When cubic ZrAgZn₂ (space group Fm3̄m) is calculated with PET-OMat-S (machine-learned potential) (remark: without LO-TO splitting), the highest optical phonon frequency at Γ is 201 cm^-1.
When ScZrAg4 (space group P4/mmm) is calculated with r2SCAN meta-GGA, the lattice parameter a is 3.539 angstrom, the lattice parameter c is 8.951 angstrom, the theoretical density is 8.407 g/cm3, the avg. NN distance r_NN is 2.901 angstrom and the average nearest-neighbor distance around Zr (CN = 10) is 2.950 angstrom.
We ran HSE06+D3 on trigonal Bi₂H₂ClI₃ (space group P3m1) and found that its cell volume per atom is 26.6 Å3/atom.
We ran GAM on NaO2Cl (space group C2/c) (remark: doubtful: it includes the strain energy of another functional's geometry) and found that its heat of formation is -0.55 eV/atom. Experiment gives it a formation enthalpy of -307.02 kJ/mol, or -0.79551 eV/atom (298 K).
When Nb3Ir2NiZnAl2 (space group Amm2) is calculated with r2SCAN meta-GGA, the resistivity ρ at 300 K is 119.8 μΩ cm.
We ran SevenNet-0 (machine-learned potential) on tetragonal Sn₂CSi₅ (space group P4̄2m) and found that its c44 is 30.20 GPa, its Poisson's ratio from the Hill-averaged bulk and shear moduli is 0.350, its Vickers hardness H_V from an empirical formula is 3.761 GPa, its longitudinal wave speed c_L in a polycrystal is 5.177 km s⁻¹, its transverse sound velocity v_t of the polycrystalline aggregate is 2.485 km s⁻¹ and its Debye temperature derived from elastic moduli is 306.2 K.
When tetragonal LuCr₂Si₂ (space group I4/mmm) is calculated with DFT (PBEsol), the lattice parameter a is 3.798 angstrom, the lattice parameter c is 10.49 angstrom, the theoretical density is 7.353 g/cm3 and the avg. NN distance r_NN is 2.489 angstrom.
We ran DFT-LDA on cubic VIrPb (space group F4̄3m) and found that its effective mass of electrons is 0.37 m_e.
When cubic Ba₂ZrFeO₆ (space group Fm3̄m) is calculated with r2SCAN meta-GGA, the density of states N(E) averaged over approximately E_F ± 0.2 eV is 0.158 states/eV per atom, the spin polarization near E_F is 100 % and the largest local spin magnetic moment μ_spin is 3.470 μB.
When tetragonal IrRh₂Zn (space group I4̄m2) is calculated with HISS, the cell volume per atom is 13.5 Å3/atom.
We ran HISS on tetragonal La₂NiZnC (space group P4/mmm) and found that its cell volume per atom is 21.2 Å3/atom.
We ran r2SCAN meta-GGA on cubic AlSb (space group F4̄3m) (+2% uniaxial strain along [110], other dimensions held) and found that its strain energy per atom is 3.757 meV/atom and its σ_uniaxial (tensile > 0) is 1.996 GPa.
We ran DFT (PBEsol) on In4Al3P6As (space group Cm) (remark: without LO-TO splitting) and found that its highest optical phonon frequency at Γ is 429 cm^-1.
We ran r2SCAN meta-GGA on rhombohedral Ta₄Cr (space group R3̄m) and found that its minimum optical phonon frequency ω_min at the Γ point (imaginary modes negative) is 124.3 cm^-1.
We ran DFT (PBEsol) on tetragonal Cs₂NaTaSe₄ (space group I4̄2m) and found that its c13 is 3.77 GPa, its c33 is 40.23 GPa, its c44 is 1.49 GPa and its Poisson's ratio from the Hill-averaged bulk and shear moduli is 0.358.
We ran r2SCAN meta-GGA on PdF4 (space group Fdd2) (+2.4% biaxial strain in the (001) plane) (remark: doubtful) and found that its low-frequency dielectric constant is 5.1.
We ran PET-OMAD-S (machine-learned potential) on zinc-blende BP (space group F-43m) and found that its average lattice thermal conductivity at room temperature is 435.9 W/mK and its directionally averaged lattice thermal conductivity at room temperature without isotope scattering is 483.2 W/mK. In the lab, it shows a thermal conductivity of 350 W/(m K) (300 K).
When rhombohedral ordered W₀.₄Mo₀.₆ (space group R3̄m) is calculated with HSE06 hybrid DFT, the heat of formation is 0.00 eV/atom.
When trigonal CaZn₅Te₆ (space group P3̄1m) is calculated with TM, the cell volume per atom is 24.2 Å3/atom.
When orthorhombic ordered Ga₀.₅Al₀.₅BN₂ (space group Amm2) is calculated with DD-r2SCANH, the theoretical band gap is 5.11 eV.
We ran MACE-MPA-0 (machine-learned potential) on tetragonal KRb₄CuO₂Se (space group P4/mmm) and found that its incompressibility is 22 GPa.
We ran rVV10 on monoclinic ZnAsS₃ (space group C2/m) (+1.5% biaxial strain in the (001) plane) and found that its cell volume per atom is 22.1 Å3/atom.
We ran PBEsol+DMFT on tetragonal V₂Si (space group I4/mcm) and found that its largest long-lived d-shell local moment in the paramagnetic state is 0.286 μB, its largest unscreened (instantaneous) d-shell local moment is 1.908 μB and its quasiparticle mass renormalization is 1.329.
We ran r2SCAN meta-GGA on cubic CrMn₂Ni (space group Fm3̄m) (remark: doubtful) and found that its G_Hill is 54.95 GPa, its Young's modulus E in the Hill approximation is 145.0 GPa, its c11 is 173.6 GPa, its c12 is 113.3 GPa, its c44 is 82.13 GPa and its Poisson's ratio from the Hill-averaged bulk and shear moduli is 0.319.